Calculated properties

Within TASK, monoclinic ordered LuGaSi0.5Ge1.5O7 (C2/m, No. 12) is found to have a computed band gap of 3.4 eV.
monoclinic ordered GaP0.5As0.5 (P21/m, No. 11) was studied in sX-LDA, where its computed band gap equals 0.7 eV. When GaP0.5As0.5 (alloy, F-43m) is measured, the band gap is 2.0 eV (300 K).
Within GLLB-SC, Hf3N4 (C2/m) is found to have a computed band gap of 2.3 eV. In the lab, Hf3N4 (I-43d) shows a band gap of 2.05 eV (soft X-ray absorption and emission spectroscopy).
LuAgOS (Cmme) was studied in HSE06, where its computed band gap equals 2.2 eV.
Within HSE06, tetragonal NaKO (P4/nmm, No. 129) is found to have a computed band gap of 3.8 eV.
Within HSE06, tetragonal ZnCo2V (P4/mmm, No. 123) (+1.5% shear strain between [110] and [001]) is found to have a computed band gap of 0.0 eV.
Within GW (G0W0 from HSE06), hexagonal AgNaF2 (P63/mmc, No. 194) is found to have a computed band gap of 5.1 eV.
Within HSE06, BeLi2Cl4 (I-42m) (on the lattice of BeLi2Br4) is found to have a computed band gap of 6.8 eV.
Within DD-RSH-CAM, cubic OsYNaH6 (F-43m, No. 216) is found to have a computed band gap of 5.0 eV.
Within LDA, tetragonal W2Ta3 (I4/mmm, No. 139) is found to have a computed band gap of 0.0 eV.
Within HSE06, trigonal Al2InN3 (P3m1, No. 156) (+3% uniaxial strain along [0001]) is found to have a computed band gap of 2.0 eV.
Within DD-PBE0, monoclinic ordered In0.25Ga0.25Al0.5Sb0.25As0.75 (Cm, No. 8) is found to have a computed band gap of 0.6 eV.
Sc3Pd2Ni (P4/mmm) was studied in PBEsol, where its computed band gap equals 0.0 eV.
Within r2SCANh, trigonal RhRbS2 (P-3m1, No. 164) is found to have a computed band gap of 2.1 eV.
monoclinic germanium dioxide (P21/c, No. 14) (on the lattice of TiO2) was studied in QSGW, where its computed band gap equals 4.3 eV. Measurements on unstrained GeO2 (rutile, P42/mnm) find a band gap of 4.68 eV.
trigonal TiSn2S3Se3 (P3m1, No. 156) (at 1 GPa) was studied in rVV10, where its computed band gap equals 0.2 eV.
Within HSE06, rhombohedral SrRaS2 (R-3m, No. 166) is found to have a computed band gap of 3.3 eV.
Within HSE06, tetragonal Rh2SrB2N (I4/mmm, No. 139) is found to have a computed band gap of 0.0 eV.
chalcopyrite zinc germanium arsenide was studied in DD-RSH-CAM, where its computed band gap equals 1.1 eV. As measured, it has a band gap of 1.15 eV (chalcopyrite, at Γ).
trigonal copper gallium diselenide (P3m1, No. 156) (on the lattice of CuInSe2) was studied in HSE06, where its computed band gap equals 0.0 eV. Experiment gives unstrained CuGaSe2 (chalcopyrite, I-42d) a band gap of 1.67 eV.
rhombohedral HfZnO3 (R3c, No. 161) was studied in HSE06, where its computed band gap equals 5.4 eV.
Within HSE06, monoclinic TaGaSe4 (P2/c, No. 13) is found to have a computed band gap of 0.8 eV.
Ag2Cu (P4/nmm) was studied in HSEsol, where its computed band gap equals 0.0 eV.
rhombohedral AlZnPS (R3m, No. 160) (+2% biaxial strain in the (10-10) plane) was studied in r²SCAN, where its computed band gap equals 2.4 eV.
rhombohedral LiGeAs (R-3m, No. 166) (on the lattice of LiSnAs) was studied in LDA, where its computed band gap equals 0.0 eV.
orthorhombic MoTi3Si2 (Cmmm, No. 65) was studied in AM05, where its computed band gap equals 0.0 eV.
trigonal Fe5HfS6 (P-31m, No. 162) was studied in optPBE-vdW (remark: not the ground state), where its computed band gap equals 0.0 eV.
Within HSE06, orthorhombic IrCoGe2 (Pmc21, No. 26) (remark: doubtful) is found to have a computed band gap of 0.5 eV.
chalcopyrite-type zinc tin antimonide was studied in LAK, where its computed band gap equals 0.4 eV. In the lab, it shows a band gap of 0.4 eV.
rhombohedral ordered Hg0.5Zn0.5S0.5Te0.5 (R3m, No. 160) was studied in LDA, where its computed band gap equals 0.0 eV.
orthorhombic PbGe (Imm2, No. 44) (on the lattice of SnGe) was studied in HSE06, where its computed band gap equals 0.0 eV.
Sc2GeSb2Te7 (P-3m1) (+2% biaxial strain in the (0001) plane) was studied in r²SCAN, where its computed band gap equals 0.6 eV.